DFT results

Task: estimate the r2SCAN+rVV10 result for TlPdBr₃ in #51.
Answer: volume 27.5 Å³ per atom

Q: What does vdW-DF3-opt2 give for TcOCl₂F in #71?
A: The volume is 20.3 Å³ per atom.

Q: What does r2SCAN give for MoCrCN in #160?
A: The volume is 9.6 Å³ per atom.

Q: What does r2SCAN+U give for FeTaO₄ in #65?
A: The volume is 11.2 Å³ per atom.

Q: What does r2SCAN+rVV10 give for K₃AuGe₄ in #59?
A: The volume is 29.6 Å³ per atom.
Experimentally, it has a volume of 30.13 Å³/atom (diffraction).

Task: estimate the r2SCAN result for KC₂N₃ in #8.
Answer: volume 13.4 Å³ per atom
Measurements on KC2N3 (P21/c) find a volume of 15.18 Å³/atom (diffraction).

Task: estimate the r2SCAN result for La₃Pt₂ in #148.
Answer: volume 28.0 Å³ per atom

Task: estimate the r2SCAN+rVV10 result for orthorhombic SiSe₂ in #72.
Answer: volume 28.0 Å³ per atom
Experimentally, SiSe2 (Ibam) has a volume of 28.28 Å³/atom (diffraction).

Q: What does r2SCAN give for CuNb₂O₆ in #14?
A: The volume is 11.5 Å³ per atom.
As measured, CuNb2O6 (Pbcn) has a volume of 11.26 Å³/atom (diffraction).

Task: estimate the r2SCAN result for LiCu₂SnS₄ in #121.
Answer: volume 19.9 Å³ per atom

Q: What does r2SCAN give for Y₃Si₂O₈Cl in #62?
A: The volume is 13.4 Å³ per atom.
In experiments on Y3Si2O8Cl (Pnma), the volume is 13.45 Å³/atom (diffraction).

Q: What does r2SCAN give for cubic perovskite CsVF₃?
A: The volume is 15.6 Å³ per atom.

Q: What does r2SCAN give for Ca₂MnFe₂O₈ in #5?
A: The volume is 11.6 Å³ per atom.

Q: What does r2SCAN give for Gd2Ir5Be2Sn in P4/mbm?
A: The volume is 15.6 Å³ per atom.

Task: estimate the PBE result for CaMnCuGe₂ in #119.
Answer: volume 18.2 Å³ per atom

Q: What does r2SCAN give for EuMnB₄ in #65?
A: The volume is 10.1 Å³ per atom.

Q: What does r2SCAN give for La4AsP2 in I-42d?
A: The volume is 26.9 Å³ per atom.

Q: What does r2SCAN give for MgCo3Rh4 in Im-3m?
A: The volume is 13.3 Å³ per atom.

Task: estimate the HSE06 result for Sr₃N₂Te in #62.
Answer: volume 24.8 Å³ per atom

Q: What does r2SCAN give for Rb₂Ba₂Bi₃ in #199?
A: The volume is 45.8 Å³ per atom.

Task: estimate the r2SCAN result for LaMnNi₄ in #187.
Answer: volume 14.7 Å³ per atom

Task: estimate the r2SCAN+rVV10 result for Ba₅SnSbI₃ in #8.
Answer: volume 44.8 Å³ per atom

Q: What does PBEsol give for UPt₂GaSi in #129?
A: The volume is 17.3 Å³ per atom.

Q: What does HSEsol give for Cs₄Sb₂I₃Cl₉ in #99?
A: The volume is 34.9 Å³ per atom.